Computed values

Al6 As3 P1 Sb2 (P3m1), at 2 GPa; DFT (PBE); hole effective mass (harmonic mean over directions): 0.272 m0
Al1 C2 Hf1 (R-3m), biaxial ε<sub>∥</sub> = +2%, (0001) plane; DFT (PBE); cell parameter a: 3.295 Å; c-axis lattice parameter: 14.82 Å; ρ: 8.205 g/cc; average nearest-neighbor distance ⟨d<sub>NN</sub>⟩: 2.257 Å; shortest Al–neighbor distance in the first coordination shell: 2.246 Å; longest center-to-vertex distance in the Al coordination polyhedron: 2.246 Å
cubic perovskite PbTiO<sub>3</sub>; PBEsol+U; volume: 12.2 Å³ per atom [measured: PbTiO3 (P4mm): volume = 12.68 Å³/atom (298 K, diffraction)]
wurtzite GaP, biaxial ε<sub>∥</sub> = -1%, (0001) plane; TASK; hole effective mass (harmonic mean over directions): 0.302 m0 [measured: unstrained GaP (F-43m): hole mass = 0.5 m_e (mean value)]
Al4P3As (R3m), -3% uniaxial strain along [1-100]; DFT (PBE); volume: 21.2 Å³ per atom
Fe2 K1 Sb2 (I4/mmm); MACE-MPA-0 (machine-learned potential) (remark: without LO-TO splitting); top zone-centre optical mode: 191 1/cm
CoPtSi2 (P4/mmm); RPBE; average DOS within approximately ±0.2 eV of the Fermi level: 0.629 states/eV per atom; ⟨v<sub>F</sub>⟩: 4.874 10⁵ m/s
Hg2 S1 Te1 (P3m1); DFT (PBE) (remark: doubtful); C<sub>44</sub>: 10.99 GPa; ν (Hill average): 0.367; isotropic aggregate V<sub>P</sub>: 2.796 km/s; transverse sound velocity v<sub>t</sub> of the polycrystalline aggregate: 1.281 km/s; elastic Debye temperature θ<sub>D</sub>: 134.9 K